DFT results

We ran DFT (PBEsol) on Mg4CeNdSi4 (I4/mmm) and found that its lattice parameter a is 5.920 Å, its unit-cell parameter c is 11.57 Å, its density is 4.047 g/cc, its mean distance to the closest neighbouring atom is 2.637 Å, its d_min(Si–first shell) is 2.277 Å and its distance from silicon to the furthest atom in its first coordination sphere is 2.277 Å.
We ran r2SCAN meta-GGA on ordered NaSi0.75Ge0.25 (Pmm2, No. 25) (-0.5% biaxial strain parallel to (010)) and found that its lattice parameter a is 3.803 Å, its b is 4.701 Å, its unit-cell parameter c is 10.61 Å, its density is 2.178 g/cc, its mean distance to the closest neighbouring atom is 2.701 Å and its d_min(Na–first shell) is 3.057 Å.
We ran r2SCAN meta-GGA on silver tantalate (C2/m, No. 12) and found that its lattice parameter a is 10.36 Å, its b is 3.794 Å, its unit-cell parameter c is 6.899 Å, its density is 8.410 g/cc, its mean distance to the closest neighbouring atom is 1.983 Å and its ∠(a, c) of the conventional cell is 101.0 degrees. Experimentally, AgTaO3 (perovskite type) has a density of 9.244 g/cm³ (X-ray cell volume).
When CaMgPH (R-3m, No. 166) (+2% biaxial strain parallel to (0001)) is calculated with HSE06 hybrid DFT, the lattice parameter a is 4.280 Å, the unit-cell parameter c is 28.81 Å, the density is 2.101 g/cc, the mean distance to the closest neighbouring atom is 2.281 Å, the d_min(P–first shell) is 2.556 Å and the distance from phosphorus to the furthest atom in its first coordination sphere is 2.556 Å.
When Sb2PTe3 (Cm, No. 8) (-1% [001] uniaxial strain) is calculated with r2SCAN+D3(BJ), the lattice parameter a is 49.29 Å, the b is 4.145 Å, the unit-cell parameter c is 7.129 Å, the density is 6.043 g/cc, the mean distance to the closest neighbouring atom is 2.769 Å and the d_min(P–first shell) is 2.534 Å.
We ran DFT (PBEsol) on Mn5Ga2Ge (I-4m2, No. 119) (+2% biaxial strain parallel to (001)) (remark: not the ground state; doubtful) and found that its lattice parameter a is 3.788 Å.
We ran r2SCAN meta-GGA on Al8SiCN4S2 (Amm2, No. 38) (-3% [100] uniaxial strain) and found that its lattice parameter a is 6.625 Å, its b is 6.784 Å, its unit-cell parameter c is 9.686 Å, its density is 2.870 g/cc, its mean distance to the closest neighbouring atom is 2.002 Å and its d_min(Si–first shell) is 2.270 Å.
When V4Mo3Ru2 (P-3m1, No. 164) (at 8 GPa) is calculated with r2SCAN meta-GGA, the lattice parameter a is 4.249 Å, the unit-cell parameter c is 7.858 Å, the density is 9.379 g/cc, the mean distance to the closest neighbouring atom is 2.579 Å, the d_min(Ru–first shell) is 2.555 Å and the distance from ruthenium to the furthest atom in its first coordination sphere is 3.016 Å.
We ran DFT (PBEsol) on Ag2AlF5 (Immm) and found that its lattice parameter a is 3.693 Å, its b is 5.602 Å, its unit-cell parameter c is 9.876 Å, its density is 5.488 g/cc and its mean distance to the closest neighbouring atom is 1.960 Å.
When MnRu3 (Pmmn, No. 59) (+1.2% biaxial strain parallel to (001)) is calculated with r2SCAN meta-GGA, the lattice parameter a is 4.233 Å, the b is 5.383 Å, the unit-cell parameter c is 4.578 Å, the density is 11.40 g/cc, the mean distance to the closest neighbouring atom is 2.589 Å and the d_min(Mn–first shell) is 2.581 Å.
When Be4ZnTe5 (I-4m2, No. 119) is calculated with HSE06 hybrid DFT, the lattice parameter a is 4.044 Å, the unit-cell parameter c is 28.83 Å, the density is 5.209 g/cc and the mean distance to the closest neighbouring atom is 2.466 Å.
When Co2C (Pnnm) (-1.5% uniaxial strain along [100]) is calculated with r2SCAN meta-GGA, the lattice parameter a is 4.258 Å, the b is 4.356 Å, the unit-cell parameter c is 2.871 Å, the density is 8.100 g/cc, the mean distance to the closest neighbouring atom is 1.880 Å and the d_min(Co–first shell) is 1.880 Å. When Co2C (Pnnm) is measured, a = 4.465 Å (powder, on the paper's own axes). When unstrained Co2C (Pnnm) is measured, the density is 7.76 g/cm³.
When TiMo3Se5Te3 (Cm, No. 8) (+2.25% biaxial strain parallel to (100)) is calculated with r2SCAN+D3(BJ), the lattice parameter a is 27.39 Å, the b is 3.411 Å, the unit-cell parameter c is 6.134 Å, the density is 6.606 g/cc, the mean distance to the closest neighbouring atom is 2.593 Å and the d_min(Mo–first shell) is 2.533 Å.
We ran DFT (PBEsol) on Pd2AsTe3 (P-3m1, No. 164) and found that its lattice parameter a is 7.971 Å, its unit-cell parameter c is 4.892 Å, its density is 8.272 g/cc and its mean distance to the closest neighbouring atom is 2.627 Å.
When MoSi4C5 (R3m) (+1% biaxial strain in the (0001) plane) is calculated with r2SCAN meta-GGA, the lattice parameter a is 3.122 Å, the unit-cell parameter c is 39.20 Å, the density is 4.040 g/cc, the mean distance to the closest neighbouring atom is 1.912 Å, the d_min(Si–first shell) is 1.897 Å and the distance from silicon to the furthest atom in its first coordination sphere is 1.914 Å.
When CI4 (I-42m) (+1.6% uniaxial strain along [110]) is calculated with HSE06+D3, the lattice parameter a is 6.509 Å, the unit-cell parameter c is 9.713 Å, the density is 4.194 g/cc, the mean distance to the closest neighbouring atom is 2.151 Å, the d_min(I–first shell) is 2.151 Å and the distance from iodine to the furthest atom in its first coordination sphere is 2.151 Å. As measured, unstrained CI4 (I-42m) has a = 6.42, c = 9.576 Å (298 K, neutron powder diffraction). As measured, unstrained CI4 (cubic, P-43m) has a density of 4.32 g/cm³.
We ran HSE06 hybrid DFT on BaMgLaTaO6 (F-43m, No. 216) and found that its lattice parameter a is 8.034 Å, its density is 7.396 g/cc and its mean distance to the closest neighbouring atom is 2.153 Å.
We ran r2SCAN meta-GGA on BaLa2O4 (Cmcm, No. 63) (+0.75% [100] uniaxial strain) and found that its lattice parameter a is 3.656 Å, its b is 12.00 Å, its unit-cell parameter c is 11.76 Å, its density is 6.171 g/cc, its mean distance to the closest neighbouring atom is 2.443 Å and its d_min(La–first shell) is 2.357 Å.
When Ta3Nb4C2N5 (R3m, No. 160) is calculated with r2SCAN meta-GGA, the lattice parameter a is 3.140 Å, the unit-cell parameter c is 53.74 Å, the density is 10.95 g/cc, the mean distance to the closest neighbouring atom is 2.188 Å, the d_min(Nb–first shell) is 2.175 Å and the distance from niobium to the furthest atom in its first coordination sphere is 2.341 Å.
When ZnCuMo2O8 (P-1, No. 2) is calculated with r2SCAN meta-GGA, the lattice parameter a is 4.741 Å, the b is 5.994 Å, the unit-cell parameter c is 6.117 Å, the density is 5.396 g/cc, the mean distance to the closest neighbouring atom is 1.831 Å and the d_min(O–first shell) is 1.750 Å.
We ran r2SCAN meta-GGA on NiCu6 (C2/m, No. 12) (-1.5% [010] uniaxial strain) and found that its lattice parameter a is 8.347 Å, its b is 2.480 Å, its unit-cell parameter c is 7.622 Å, its density is 9.318 g/cc, its mean distance to the closest neighbouring atom is 2.480 Å and its d_min(Ni–first shell) is 2.480 Å.
When C18H12P4 (P-1, No. 2) (at 3 GPa) is calculated with HSE06+D3, the lattice parameter a is 5.218 Å, the b is 7.119 Å, the unit-cell parameter c is 9.991 Å, the density is 1.625 g/cc, the mean distance to the closest neighbouring atom is 1.198 Å and the d_min(C–first shell) is 1.077 Å.
We ran r2SCAN meta-GGA on cobalt (Pm-3n, No. 223) and found that its lattice parameter a is 4.439 Å, its density is 8.951 g/cc and its mean distance to the closest neighbouring atom is 2.285 Å. Experiment gives Co (α, hcp, P63/mmc) a density of 8.9 g/cm³ (293 K).
We ran r2SCAN meta-GGA on Au3Mg (I4/mmm) (+2% uniaxial strain along [001]) and found that its lattice parameter a is 4.060 Å, its unit-cell parameter c is 8.421 Å, its density is 14.72 g/cc, its mean distance to the closest neighbouring atom is 2.871 Å, its d_min(Mg–first shell) is 2.871 Å and its distance from magnesium to the furthest atom in its first coordination sphere is 2.924 Å.